Simulation summary

GGA-PBEsol gives LaYB4C4 (P4/m) an electronic DOS in a window of about ±0.4 eV centered on the Fermi energy of 0.186 states/eV per atom, a Hill shear modulus of 121.8 GPa, an aggregate Young's modulus Y (VRH) of 297.4 GPa, a frequency of the highest optical mode at Γ in the computed cell of 1323 1/cm, an enthalpy of mixing ΔH$_{mix}$ from the P4/mbm end members YB$_2$C$_2$ and LaB$_2$C$_2$ of 17.11 meV per atom and a Poisson's ratio (Voigt–Reuss–Hill average) of 0.221. GGA-PBE predicts that a (100) slab of InBi (P4/nmm, No. 129) (9.9 Å thick layer) has an electron work function of 3.9 eV. SCAN predicts that monoclinic ordered In0.5Ga0.5AlO3 (Cm) has a computed band gap of 3.2 eV. SevenNet-l3i5 (machine-learned potential) gives a neutral Al-site vacancy (site 4 of 4) in GaAl$_2$N$_3$ (Cm, No. 8) (36 atoms per supercell, pure elements as reference) a formation energy E$_f$ of 9.6 eV. r²SCAN gives a substitutional B impurity at the Zn site in Ag$_2$ZnO$_4$ (I4$_1$/amd, No. 141) (on 1 of 4 sublattice sites) (remark: doubtful: the moment doesn't fit the electron count, so bands are partly filled on this k-mesh) a computed widest band gap in the vicinity of the Fermi level of 0.485 eV and a computed gap between the highest occupied and lowest unoccupied levels of 0.000 eV. GGA-PBE predicts that substitutional Sb in Si (on 1 of 54 sublattice sites) (remark: doubtful: it includes the strain energy of another functional's geometry) has a substitutional energy of 1.0 eV. PET-MAD-S 1.6+D3(BJ) (machine-learned potential) predicts that hexagonal LiI has an average volume per atom of 31 A^3/atom. In experiments on LiI (Fm-3m), the volume is 27.00 Å³/atom (diffraction). PET-MAD-S 1.6 (machine-learned potential) gives a (101) slab of θ-Al$_2$Cu (7.5 Å thick layer) a specific surface energy of 1.2 J/m2. GGA-PBEsol predicts that L12 AgAu$_3$ (Pm$\bar{3}$m, No. 221) has a calculated density of 17.21 g/cm3, a mean nearest-neighbour (NN) spacing of 2.878 Å, a unit cell dimension a of 4.070 Å, an Au–neighbour distance averaged over the 12 closest atoms of 2.878 Å and an Ag–neighbour distance averaged over the 12 closest atoms of 2.878 Å. HSE06@PBE predicts that a (010) slab of ordered GaP$_{0.25}$As$_{0.75}$ (Cm, No. 8) (10.1 Å thick layer) has a computed direct gap E$_g$,dir of 1.608 eV. In experiments on GaP0.25As0.75 (alloy, F-43m), the band gap is 1.72 eV (film, photoluminescence). DFT-LDA predicts that a (0001) slab of ScInO$_3$ (R$\bar{3}$, No. 148) (19.1 Å thick layer) has an electron affinity χ of 3.6 eV. r2SCAN+D3(BJ) gives a film with its surfaces parallel to the (10$\bar{1}$0) planes of GaN (approximately 11 Å thick) an electron affinity χ of 4.1 eV. PET-MAD-S 1.6 (machine-learned potential) predicts that the (100) surface of Cd2ZnTe3 (I-4m2) (9.1 Å film) has a specific surface energy of 0.3 J/m2. GGA-PBEsol predicts that a (11$\bar{2}$0) slab of ordered Cd$_{0.5}$Hg$_{0.5}$S (P3m1, No. 156) (6.2 Å thick layer) has an electron affinity χ of 4.3 eV. GGA-PBE predicts that a substitutional B impurity at the Si site (site 3 of 6) in Si$_6$Ge$_5$Sn (P3m1, No. 156) (on 1 of 18 sublattice sites) (remark: doubtful: it includes the strain energy of another functional's geometry) has a substitutional energy of 0.7 eV. PET-OMat-S (machine-learned potential) predicts that a (111) slab of bcc Fe (4.8 Å thick layer) has a specific surface energy of 2.8 J/m2. Measurements on Fe (Im-3m) find a mean surface energy of 2.1 J/m² (generally measured just below the melting point). PET-OMat-S (machine-learned potential) gives Li$_2$MgBi (P4/mmm, No. 123) a Hill shear modulus of 23.73 GPa, an aggregate Young's modulus Y (VRH) of 56.72 GPa, an elastic constant C$_{11}$ of 69.09 GPa, an elastic constant C$_{12}$ of 18.33 GPa, an elastic constant C$_{13}$ of 12.30 GPa and an elastic constant C$_{33}$ of 56.97 GPa. PBE+D3(BJ) predicts that a (001) slab of face-centered tetragonal In (8.6 Å thick layer) (remark: doubtful: it includes the strain energy of another functional's geometry) has a specific surface energy of 0.7 J/m2. Experimentally, In (I4/mmm) has a mean surface energy of 0.63 J/m² (generally measured just below the melting point). PET-OMAD-S (machine-learned potential) predicts that the (110) surface of CsCl-type RuSi (Pm-3m) (12.5 Å film) has a specific surface energy of 1.8 J/m2. PET-MAD-S 1.6 (machine-learned potential) predicts that Zr$_3$Ru$_3$V$_2$Si (P$\bar{6}$, No. 174) has an average volume per atom of 17 A^3/atom. GGA-PBEsol gives Zn5Se2Te3 (R3m) an effective mass of electrons of 0.08 m0. GGA-PBEsol predicts that Be$_3$Y$_2$As$_4$ (P$\bar{6}$m2, No. 187) (remark: doubtful) has an electronic DOS in a window of about ±0.4 eV centered on the Fermi energy of 0.198 states/eV per atom. r²SCAN gives a (001) slab of K (Im$\bar{3}$m, No. 229) (10.4 Å thick layer) (remark: doubtful) a mean nearest-neighbour (NN) spacing of 4.644 Å and a closest atom–atom distance of 4.614 Å. GGA-PBEsol predicts that the (010) surface of In3AlGaP5 (Cm) (6.0 Å film) has a specific surface energy of 0.8 J/m2.